Sc$_{6}$BC (P2/m, No. 10) ((001) biaxial strain, ε$_{∥}$ = +1.6%, ε$_{⊥}$ = 0) was studied in r²SCAN, where its mean nearest-neighbour distance equals 2.560 Å, its shortest B nearest-neighbour distance equals 2.415 Å and its distance from B to its farthest first-shell neighbor equals 2.423 Å.

ScAsO$_{3}$ (R3m, No. 160) was studied in HSE, where its computed min. direct gap equals 5.827 eV, its modulus of rigidity (Hill average) equals 33.07 GPa, its polycrystalline Young's modulus (Hill) equals 88.69 GPa, its C$_{11}$ equals 189.4 GPa, its C$_{12}$ equals 106.9 GPa and its C$_{13}$ equals 54.33 GPa.

Within rev-vdW-DF2, CCl2F2 (Fdd2) (at 1 GPa) is found to have a CBM effective mass of 2.45 m_e.

Within MACE-MPA-0 (machine-learned potential), La$_{2}$PdCuO$_{6}$ (R$\bar{3}$, No. 148) (+2% (0001) biaxial strain) is found to have a mean atomic volume of 13 A^3/atom.

Within optB88-vdW+U+SOC, ErZrCo$_{2}$ (P4/mmm, No. 123) is found to have a magnetic moment of 0.9 μ_B/atom.

Within BEEF-vdW, Ti$_{2}$CoMg (F$\bar{4}$3m, No. 216) (remark: doubtful) is found to have a mean density of states in a window of roughly ±0.2 eV centred on E$_{F}$ of 1.354 states/eV per atom, a mean Fermi velocity ⟨v$_{F}$⟩ of 1.887 10⁵ m/s, a degree of spin polarisation around E$_{F}$ of 63.65 %, a modulus of rigidity (Hill average) of 19.04 GPa, a polycrystalline Young's modulus (Hill) of 53.42 GPa and a C$_{11}$ of 105.9 GPa.

Within r²SCAN, Al$_{6}$BAs$_{7}$ (R3m, No. 160) is found to have a formation energy from the elements of -0.5 eV/atom.

Within PET-OMat-S (machine-learned potential), Co$_{5}$Ag$_{3}$ (Pmm2, No. 25) is found to have a modulus of rigidity (Hill average) of 31.88 GPa, a polycrystalline Young's modulus (Hill) of 88.52 GPa, a polycrystalline Poisson's ratio ν (Hill average) of 0.389, a longitudinal acoustic velocity (polycrystalline average) of 4.305 km s⁻¹, an isotropic aggregate V$_{S}$ of 1.838 km s⁻¹ and a Θ$_{D}$ (elastic) of 259.1 K.

Within r²SCAN+rVV10, Zn2Hg2SSe3 (R3m) is found to have a formation energy from the elements of -0.5 eV/atom.

A15-type V$_{3}$Ge (sheared by +3.6% between the [110] and [001] axes) was studied in HISS, where its mean density of states in a window of roughly ±0.2 eV centred on E$_{F}$ equals 0.771 states/eV per atom, its E(ε) − E(0) equals 2.141 meV per atom and its shearing stress (τ) equals 1.628 GPa.

La3Te4 (I-43d) was studied in HSE, where its mean density of states in a window of roughly ±0.4 eV centred on E$_{F}$ equals 0.623 states/eV per atom.

KTaF6 (R-3m) was studied in AM05, where its computed min. direct gap equals 6.520 eV.

Within DFT-LDA, CsAs$_{4}$N$_{3}$O$_{6}$ (P6/mmm, No. 191) is found to have a mean atomic volume of 17 A^3/atom.

Within PET-OMat-S (machine-learned potential), Pd5Ag4 (I4/mmm) is found to have a lowest zone-centre optic mode frequency (negative when imaginary) of 101.2 cm^-1.

Within PET-MAD-S 1.6 (machine-learned potential), In$_{3}$B$_{2}$As$_{4}$Sb (Cm, No. 8) is found to have a formation energy from the elements of 0.0 eV/atom.

Within GGA-PBEsol, Cr$_{8}$InGa (P4/m, No. 83) is found to have a magnetic moment of 0.0 μ_B/atom.

Within GGA-PBEsol, Nb$_{4}$V$_{2}$Mo$_{3}$ (P$\bar{3}$m1, No. 164) (+1% (0001) biaxial strain) (remark: doubtful) is found to have an E(ε) − E(0) of 2.252 meV per atom.

TiSi2-type titanium digermanide (uniaxially strained by +3% along [010]) was studied in GGA-PBEsol, where its mean atomic volume equals 16 A^3/atom. In the lab, unstrained TiGe2 (Fddd) shows a volume of 15.97 Å³/atom (diffraction).

Cs$_{3}$NbO$_{4}$ (Imm2, No. 44) was studied in DD-r²SCANH, where its computed band gap equals 6.5 eV.

Within HSE, LaRuPbSi (P2$_{1}$/m, No. 11) (under uniaxial strain of +2% in the [010] direction, other dimensions fixed) is found to have a computed band gap of 0.0 eV.

Within Hartree-Fock, In$_{2}$ZrSnF$_{10}$ (C2/m, No. 12) is found to have a computed min. direct gap of 9.171 eV.

C$_{5}$H$_{7}$Br$_{2}$N$_{5}$ (Pnma, No. 62) was studied in sX-LDA (remark: doubtful), where its harmonic average of the effective mass of holes over crystal directions equals 2.148 m_e.

Within r²SCAN+rVV10, HfTaSnS6 (Cm) is found to have a formation energy from the elements of -1.2 eV/atom.

Ag$_{7}$Al (P$\bar{1}$, No. 2) was studied in r²SCAN, where its unit-cell edge length a equals 4.998 Å, its b equals 5.004 Å, its length of lattice vector c equals 5.772 Å, its ρ equals 9.556 g cm⁻³ and its mean nearest-neighbour distance equals 2.839 Å.

HfZrGe$_{2}$O$_{8}$ (P$\bar{4}$2m, No. 111) was studied in TASK, where its threshold energy for strong absorption (10 per micrometer) equals 5.025 eV, its reflectance at 589 nm equals 12.89 %, its refractive index at 589 nm equals 2.121, its absorption index k at 589 nm equals 0.000, its refractive index at 193 nm equals 2.573 and its absorption index k at 193 nm equals 0.512.

Mg4ZnS4Se (R3m) was studied in SevenNet-0 (machine-learned potential) (remark: without LO-TO splitting), where its highest-frequency Γ mode without LO–TO splitting equals 343 cm^-1.

ScCuSe$_{2}$ (R$\bar{3}$m, No. 166) was studied in DFT-LDA, where its harmonic average of the effective mass of holes over crystal directions equals 0.360 m_e.

Within GGA-PBEsol, TaMo (Pm-3m) (on the lattice of MoW) (remark: without LO-TO splitting) is found to have a highest-frequency Γ mode without LO–TO splitting of 249 cm^-1.

K$_{2}$BaCd$_{2}$Te$_{4}$ (C2/m, No. 12) was studied in HSE, where its ⟨d⟩ from the Ba site to its 10 NNs equals 3.708 Å.

Within N12, Mn2RhSe4 (C2/m) (spins parallel) (remark: doubtful: it relaxed to a cell whose proportions differ from the given one's by over 8%) is found to have a magnetic moment of 0.4 μ_B/atom.

Within r²SCAN+SOC, Sr3C (Cmme) is found to have a mean density of states in a window of roughly ±0.2 eV centred on E$_{F}$ of 1.023 states/eV per atom.

Within SevenNet-l3i5 (machine-learned potential), Pb2Hg2S3Te (R3m) is found to have a mean atomic volume of 33 A^3/atom.